At the transition-state theory on ωB97M-V//r2SCAN+rVV10 level, H2 adsorbed on amorphous Ta2O5 (4.7 OH/nm²) after the reaction Mo(CO)6 → Mo(CO)5* + CO (cell footprint 1.27 nm²) (remark: not checked against measurements; one patch of a glass that a learned potential made; the slab has a lower form) shows a molecular desorption activation energy from the local Arrhenius slope at 250 °C of 0.09 eV, a base-10 logarithm of the rate constant for desorption of the intact molecule in s⁻¹ at 150 °C of 11.6, a base-10 logarithm of the rate constant for desorption of the intact molecule in s⁻¹ at 250 °C of 11.8, a base-10 logarithm of the rate constant for desorption of the intact molecule in s⁻¹ at 350 °C of 12.0 and a base-10 logarithm of the rate constant for desorption of the intact molecule in s⁻¹ at 450 °C of 12.0.

According to r2SCAN+rVV10, a free-standing (101) film of 8 cation layers cut from tetragonal (P42/nmc) ZrO2 (indexed on a 3.6 × 3.6 × 5.2 Å cell, with 4 × (O replaced by 2 F) on each face per 45 Å² cell) (remark: not checked against measurements; it may have no barrier to the lower form; only metastable) has a mean bond length of F bound to 1 cation (at the face with the higher vacuum level) of 1.89 Å, a mean Bader charge of F bound to 1 cation (at the face with the higher vacuum level) of -0.65 e, a ⟨dM–F⟩ for μ_2-F at the higher-E_vac surface of 2.17 Å, an average Bader charge of F bonded to 2 cations at the surface with the higher vacuum level of -0.73 e, a ⟨dM–F⟩ for μ_3-F at the higher-E_vac surface of 2.23 Å and an average Bader charge of F bonded to 3 cations at the surface with the higher vacuum level of -0.78 e.

At the one-shot HSE06 on r2SCAN+rVV10 orbitals and geometries level, a slab model of the monoclinic Hf0.5Zr0.5O2 (110) surface (P21/c, free-standing, 8 cation layers) (alternately stacked hafnium and zirconium planes, uncoated) (remark: this method missed its lab check; the k-mesh can miss a band edge) shows an IE from the bulk valence band edge (higher-E_vac face) of 6.89 eV and an ionisation energy I from bulk Ev at the face with lower E_vac of 6.84 eV.

At the B2GP-PLYP-D3(BJ)//ωB97X-D3(BJ) level, the gas-phase dissociative electron attachment e⁻ + GaFBr → GaBr⁻ + F (remark: not checked against measurements) shows a reaction threshold energy from thermochemistry at 0 K of 2.87 eV.

According to HSE06 (partly with r2SCAN force constants) + T-matrix and Boltzmann transport, Na at an interstitial site (Na_i) in c-boron phosphide (charge +1, defect conc. 1E20 cm-3, w/o free-carrier scattering) (remark: the same calculation in r2SCAN missed its lab check on dopants that give free carriers) has a lattice contribution to the thermal conductivity at 200 K of 439 W m-1 K-1, a lattice contribution to the thermal conductivity at 400 K of 197 W m-1 K-1 and a lattice contribution to the thermal conductivity at 600 K of 137 W m-1 K-1.

According to HSE06 on r2SCAN+rVV10 geometries, antipolar orthorhombic (Pbca) Hf0.5Zr0.5O2 with Sn on 6.25% of the cation sites and uncompensated vacancies on 3.12% of the O sites (stress-free, one quasi-random Hf15Zr15Sn2O62 cell) (remark: not checked against measurements) has a shift of the highest occupied level from its position in the polar Pca2_1 phase, using anion alignment of -0.04 eV and a conduction band minimum relative to that of the polar Pca21 phase (aligned at the anions) of 0.07 eV.

At the rev-vdW-DF2 level, solid Cd(C11H22N2PSSe)2 (C11H22N2PSSe has SMILES CC(C)P(=S)(N=C([Se-])N1CCCC1)C(C)C) (molecular crystal, space group P-1, 2 formula units per primitive cell, an ordered model of a disordered crystal) shows a mean r(Cd–S) of 2.571 Å, a mean r(Cd–Se) of 2.645 Å, a shortest intermolecular H···H distance of 2.15 Å, a shortest intermolecular S···H distance of 2.84 Å, a shortest intermolecular C···H distance of 2.77 Å and a shortest intermolecular Cd···C distance of 4.01 Å.

According to r2SCAN + Landauer transport, Ru at the Σ5 (210)[001] symmetric tilt grain boundary in fcc Ir (replacing Ir, 3.03 solute atoms per nm²) (remark: this method missed its lab check on pure metals' clean boundaries; the solute hardly binds there; the solute's site lies off the boundary plane; may not be converged) has a ΔRA relative to the clean boundary of 0.066 fΩ m², a specific resistance of 0.522 fΩ m², a ⟨R⟩, average electron reflection probability of 51.7 % and a specific Landauer conductance (per unit area) of 0.9902 ×10¹⁵ S/m².

According to rev-vdW-DF2, W in place of one Mo atom in the top plane of the Mo(110) surface (remark: this method missed its lab check on pure metals) has a substitution energy of W for Mo relative to bulk W and bulk Mo of 0.16 eV and an E_seg (vs. equivalent site 4.4 Å deep, negative when this site is preferred) of 0.17 eV.

According to DFT-r2SCAN, an O atom (bonded to 3 In and 1 Zn; to 2 In, 1 Ga and 1 Zn without the defect; 2.38 Å from the defect) at an O vacancy holding two H (charge +2; as one H on metal and a hydroxyl; the missing O was bonded to 3 Zn; nearest metals Zn at 1.8 Å, Zn at 2.2 Å, Zn at 2.5 Å, Zn at 3.2 Å and In at 3.7 Å) in a-InGaZnO4 obtained at a quenching rate of 270 K ps⁻¹ (remark: not checked against measurements; a learned potential made the glass; without the cell's charged background, about 0.2 eV higher per unit of positive charge; with the core hole its sign may differ) has an initial-state O 1s binding energy relative to the average for oxygen in the defect-free film of -0.27 eV and an initial-state ΔBE(O 1s) vs. the same atom without the defect of -0.09 eV.

According to LAK ΔSCF on r2SCAN geometries, the O atom (of those within 4 Å) whose 1s level changes most at an O vacancy holding one H (charge +1) in amorphous InZnO_x (In/Zn = 1/1) (remark: not checked against measurements; a learned potential made the glass; some sites include a lasting rearrangement of the glass) has an intersite spread in the chemical shift of the O 1s photoelectron binding energy (1σ, 12 sites) of 0.26 eV.

At the ωB97M-V//ωB97X-D3(BJ) level, gaseous ReMe⁻ (sextet, anion of: methylrhenium) (remark: the quartet is spin-contaminated, so the true gap may differ much) shows a change in electronic energy from sextet to quartet of 0.57 eV.

According to DFT-r2SCAN, an O atom (bonded to 2 In and 3 Zn; 3.15 Å from the defect) at interstitial H (charge -1; as H on metal; nearest metals Zn at 1.7 Å, In at 1.9 Å, In at 2.9 Å, Zn at 3.1 Å and In at 3.5 Å) in In-Ga-Zn oxide (amorphous, 5:1:3 metal atomic ratio) (remark: not checked against measurements; a learned potential made the glass; usually not the lowest form at this charge; includes a lasting rearrangement of the glass; without the cell's charged background, about 0.2 eV higher per unit of positive charge; with the core hole its sign may differ) has an initial-state O 1s binding energy relative to the average for oxygen in the defect-free film of -0.01 eV and an initial-state ΔBE(O 1s) vs. the same atom without the defect of 0.22 eV.

According to ωB97M-V/SMD//B3LYP-D4 with 12 explicit outer waters plus a DLPNO-CCSD(T) correction found without them, the acid–base equilibrium [Al(NH2OH)(H2O)5]³⁺ ⇌ H⁺ + [Al(NH2OH)(OH)(H2O)4]²⁺ in aqueous medium (ligand, in any protonation state: hydroxylamine) (remark: the same calculation in ωB97M-V/SMD missed its lab check; the method's mean absolute error on like measurements is 1.9 log units) has an acid dissociation constant (pKa) at 25 °C of 6.1.

According to r2SCAN+rVV10, a C atom (bonded to 4 C) of gaseous dicobalt hexacarbonyl tert-butylacetylene (CCTBA) (free molecule) has a shortest C–C bond of 1.50 Å and a maximum C–C bond length of 1.54 Å.

At the ωB97M-V//r2SCAN+rVV10 level, atomic N adsorbed on α-cristobalite SiO2(101) with 4.9 F per nm² (coverage 0.61 per nm², reacted: NO (with O from the surface, on Si)) (remark: not checked against measurements; other products may be lower) shows a reactive adsorption energy relative to the gas-phase molecule (negative = exothermic) of -0.58 eV.

According to rev-vdW-DF2, an isolated Cu adatom on H-passivated Si(111) with one H per top-layer Si atom (without surface reaction) (remark: the same calculation in r2SCAN+rVV10 missed its lab check; an atom lies within the surface) has an adatom binding energy Eb, free-atom reference (positive = bound) of 1.67 eV.

At the rev-vdW-DF2 level, tantalum pentafluoride [No. 12] (remark: has imaginary modes) shows a volume per atom of 14.7 Å³/atom. In the lab, TaF5 (C2/m) shows a volume of 14.23 Å³/atom (diffraction).

According to PBEsol + Boltzmann transport with a constant mean free path, SrMg [No. 221] (relaxed using the r2SCAN functional) (remark: not checked against measurements) has a transverse ordinary magnetoresistance Δρ/ρ0 (three-axis mean, B × mean free path = 100 T·nm) of 1.9 %, a transverse ordinary magnetoresistance Δρ/ρ0 (three-axis mean, B × mean free path = 1000 T·nm) of 38 %, a longitudinal orbital MR (three-axis average, field × mean free path = 100 T nm) of 0.59 % and a longitudinal orbital MR (three-axis average, field × mean free path = 1000 T nm) of 11 %.

At the DFT-r2SCAN level, chlorine at the coincidence-lattice interface of rhodium (111) with the nitrogen-terminated (0001) face of WC-type TaN (interfacial solute density of one atom per 1.00 nm², 16:13 surface cells in coincidence at 13.9°, TaN side strained by 1.5% and 1.5%) (remark: this method missed its lab check; an idealized interface, with no sites tried inside the TaN; the fracture surfaces are metastable; the host has moments that may be an artifact) shows a solute-induced change in the work of separation per solute atom in the Rice-Wang model, solute on the TaN side after fracture (negative = embrittling) of -4.83 eV and a change in interfacial work of separation ΔW_sep per area, solute on the TaN side after fracture of -0.77 J/m^2.

According to ωB97M-V//ωB97X-D3(BJ), gaseous ZnH(OMe) (name: hydrido(methoxo)zinc) (remark: the ion is at best metastable) has a Zn 4s weight in the excess-electron MO of the relaxed anion of 37 %, a H 1s weight in the excess-electron MO of the relaxed anion of 19 %, an O 2p weight in the excess-electron MO of the relaxed anion of 6 %, a fraction of the excess-electron orbital not spanned by the occupied free-atom shells at the anion equilibrium geometry of 37 % and an RMS orbital radius of the additional electron in the relaxed negative ion of 2.3 Å.

According to LAK on r2SCAN geometries, an O atom (bonded to 3 Ga; 3.39 Å from the defect) at interstitial H (charge -1; as a hydroxyl; nearest metals Ga at 2.4 Å, Ga at 2.5 Å, Ga at 2.5 Å, Ga at 2.6 Å and Ga at 2.7 Å) in Ga2O3 (amorphous) (remark: such values missed their lab check; a learned potential made the glass; metals trap two of the electrons, and in HSE06 such forms are almost never as stable as charge +1; includes a lasting rearrangement of the glass) has a ¹⁷O quadrupolar coupling constant C_Q of 4.44 MHz.

According to rev-vdW-DF2, SiH2Cl2 adsorbed on Ni-terminated δ-Ni2Si(100) (axes b < a < c) has a ΔE_ZPE upon adsorption of -0.04 eV, a net atoms-in-molecules (AIM) charge of the adsorbate of -0.10 e, a work function shift on adsorption at 1 adsorbate per 1.05 nm² of 0.59 eV and a highest adsorbate normal-mode frequency (harmonic approximation) of 1791 cm⁻¹.

According to ωB97X-D3(BJ), gaseous GaH3(SMe2)⁻ (doublet, in loosely held pieces, anion of: (dimethyl sulfide)trihydridogallium) (remark: the ion is at best metastable) has a Ga Hirshfeld charge of -0.25 e and a Hirshfeld spin population on the Ga atom of 0.82.

At the transition-state theory with Eckart tunneling on PBE0-D3(BJ)//ωB97X-D3(BJ) level, the addition MoO2I2(g) + CH3OH(g) → MoO(CH3O)(OH)I2(g) (remark: not checked against measurements; may be far slower at low pressure) shows a log₁₀ of the second-order rate constant (cm³ molecule⁻¹ s⁻¹) in the infinite-pressure limit at 100 °C of -22.9, a log₁₀ of the second-order rate constant (cm³ molecule⁻¹ s⁻¹) in the infinite-pressure limit at 200 °C of -21.2, a log₁₀ of the second-order rate constant (cm³ molecule⁻¹ s⁻¹) in the infinite-pressure limit at 300 °C of -20.1 and a log₁₀ of the second-order rate constant (cm³ molecule⁻¹ s⁻¹) in the infinite-pressure limit at 400 °C of -19.2.

At the rev-vdW-DF2 level, solid Sn(tBu)2(C5H4NSe)2 (C5H4NSe has SMILES [Se-]c1ccccn1) (molecular crystal, space group C2, 1 formula unit per primitive cell) (remark: this method missed its lab check on differences between like compounds) shows a ΔZPE of sublimation of -1.2 kJ/mol.

According to RPBE ΔSCF on r2SCAN+rVV10 geometries, an O atom (bonded to Mo) of intact adsorbed MoOCl4 on clean Cu(111) (adsorbate coverage of 1.14 per nm²) (remark: its lab check passed, but had no case like this; at best metastable, as a reacted form is lower; a charge-transfer final state, so the main line may lie higher) has an O 1s core-level binding energy (CLBE, Fermi-level reference, aligned to one measured peak) of 530.92 eV.

According to scalar-relativistic Hartree-Fock, the isolated neutral Sn–Pb diatomic system (pair energy minus the sum of the isolated-atom energies, lowest state found) (remark: not checked against measurements) has an interaction energy at a separation of 0.4 Å of 8885.7 eV, an interaction energy at a separation of 0.45 Å of 6238.4 eV, an interaction energy at a separation of 0.5 Å of 4538.5 eV, an interaction energy at a separation of 0.6 Å of 2570.2 eV, an interaction energy at a separation of 0.7 Å of 1500.4 eV and an interaction energy at a separation of 0.8 Å of 905.8 eV.

According to HSE06 + Boltzmann transport with a constant mean free path, marcasite-type cobalt diantimonide (at the r2SCAN equilibrium geometry, lattice constants ordered c < a < b) (remark: the same calculation in r2SCAN missed its lab check; a component's sign depends on the scattering that is assumed; so anisotropic that a polycrystal's value can lie far from the mean) has an ordinary RH (B ∥ a, B → 0, 295 K) of 1.71 ×10⁻¹⁰ m³/C, an ordinary Hall coefficient for B ∥ b and ωcτ ≪ 1 at 295 K (RH < 0 for electrons) of 1.88 ×10⁻¹⁰ m³/C, a 295 K low-field ordinary Hall coefficient (B along c, electrons negative, holes positive) of 23.7 ×10⁻¹⁰ m³/C and an ordinary ⟨RH⟩ (295 K, B → 0, orientation average) of 9.11 ×10⁻¹⁰ m³/C.

At the optB88-vdW//rev-vdW-DF2 level, Ti(CH2)Cl3 on the Si-terminated (111) surface of C54-phase TiSi2 (remark: the same calculation in rev-vdW-DF2 missed its lab check) shows an E_form using solid Ti and CH4, HCl and H2 gases as references of -3.91 eV.

According to r2SCAN+rVV10, rutile TiO2 with 2 La for Ti and 1 W for Ti in 8 formula units (lowest arrangement found, stress-free, space group P1, the ideal rutile cell's axes a ≤ b) (remark: this method missed its lab check; the rutile cell is partly reconstructed; undoped rutile TiO2 comes out much too soft) has a soft TO mode frequency for E ∥ a of 156 cm⁻¹, a soft phonon frequency for polarization along b of 149 cm⁻¹, a wavenumber of the soft transverse optical phonon polarised along c of 395 cm⁻¹, a soft-mode fraction of the ionic dielectric constant along a of 0.31, a ratio of the soft-mode dielectric strength to the ionic permittivity along b of 0.17 and a c-axis soft-mode contribution normalized to the c-axis ionic dielectric constant of 0.06.

According to DFT-r2SCAN, interstitial H next to interstitial H in monoclinic HfO2 [P21/c] (charge 0) (remark: such values missed their lab check, which had only other elements; the frozen core may make Hf's shifts 10 to 20% too large) has a Hf 4f initial-state CLS (binding-energy scale, perfect-crystal reference) of one atom at a distance of 2.0 Å from the defect centre of 0.05 eV, an average change in hafnium 4f binding energy from its perfect-crystal value for 2 atoms 2.7 Å from the defect center (initial-state approximation) of 0.10 eV, a Hf 4f initial-state CLS (binding-energy scale, perfect-crystal reference) of one atom at a distance of 3.0 Å from the defect centre of 0.02 eV, an average change in hafnium 4f binding energy from its perfect-crystal value for 2 atoms 3.2 Å from the defect center (initial-state approximation) of 0.01 eV, a Hf 4f initial-state CLS (binding-energy scale, perfect-crystal reference) of one atom at a distance of 3.6 Å from the defect centre of -0.06 eV and a Hf 4f initial-state CLS (binding-energy scale, perfect-crystal reference) of one atom at a distance of 4.3 Å from the defect centre of -0.09 eV.